First-principles data

- Mn2Al5(1 0 0) slab in P4/mbm, #127, film thickness 8.8 Å: DFT (PBEsol) net magnetization 0.67 Bohr magnetons per atom
- LiC(0 1 0) slab in Immm, #71, film thickness 12.0 Å: DFT (PBE) EA 3.50 eV
- Ca2CuO3 in Immm, #71: MACE-MPA-0 (machine-learned potential) mean atomic volume 12.9 Å3/atom [measured: volume 12.56 Å³/atom (diffraction)]
- TiNbMo2 in Imm2, (010) surface, 4.5 Å film: DFT (PBEsol) work function 4.07 eV
- LiCaZr2Pt12 in I4/mmm, #139: DFT (PBE) density ρ 16.42 g/cm^3, mean NN distance 2.815 Å, lattice parameter a 5.718 Å, unit cell dimension c 15.90 Å, mean bond length at the Ca site for 12-fold coordination 2.867 Å, mean bond length at the Li site for 12-fold coordination 2.827 Å
- rutile-type ZrO2(1 0 0) slab, film thickness 7.4 Å: DFT (PBEsol) computed band gap 3.47 eV [measured: bulk ZrO2 (phase not stated): band gap 5.7 eV (approximate)]
- ordered Mo0.75W0.25S2, ultrathin sheet: DFT (PBE) ionisation energy 5.87 eV
- CoFe in Pm-3m, #221: DFT (PBEsol) (remark: doubtful) DOS within ~0.2 eV of EF 3.310 states/eV per atom, avg. Fermi velocity vF 1.642 10⁵ m/s
- BN in Fmm2: r²SCAN+rVV10 computed band gap 3.88 eV [measured: BN (h-BN, P63/mmc): band gap 6.1 eV]
- ScInGaAlS6 in R3, #146, Sn atom occupying a Ga lattice site (SnGa), 1 out of 4: AM05 (remark: doubtful) net spin magnetisation per cell 0.017 Bohr magnetons, maximum local spin moment 0.003 Bohr magnetons
- Ta3Hf2C5 in I4/mmm, #139, O atom occupying a C lattice site (OC) (next to 6 Ta), x_O = 10%: DFT (r2SCAN) lattice parameter a 3.202 Å, unit cell dimension c 22.67 Å, average distance from the dopant site to its 6 nearest neighbors 2.298 Å, volumetric strain based on volume per atom 0.047 %
- Ru5Pt3 in P-6m2, Au substituting for Pt (next to 9 Pt and 3 Ru), 8.33% Au: DFT (r2SCAN) DOS within ~0.4 eV of EF 0.971 states/eV per atom
- Ruddlesden-Popper Ba2PbO4, F atom occupying an O lattice site (FO) (2-fold site), x_F = 12.5%: DFT (PBE) computed largest energy gap near the Fermi level 0.605 eV, computed HOMO-LUMO gap 0.000 eV [measured: undoped Ba2PbO4 (tetragonal, I4/mmm): band gap 1.7 eV (powder)]
- Ti2Mo5(1 0 0) slab in C2/m, #12, film thickness 9.8 Å: DFT (r2SCAN) computed band gap 0.00 eV
- IrO2(0 0 1) slab in P42/mnm, #136, film thickness 4.7 Å: DFT-LDA surface energy per unit area 3.43 J m-2
- zinc-blende GaAs in F-43m, (110) surface, 12.2 Å film: PBEsol+D3(BJ)+SOC EA 4.08 eV [measured: electron affinity 4.07 eV (single crystal, (110) face, photoelectric threshold minus gap)]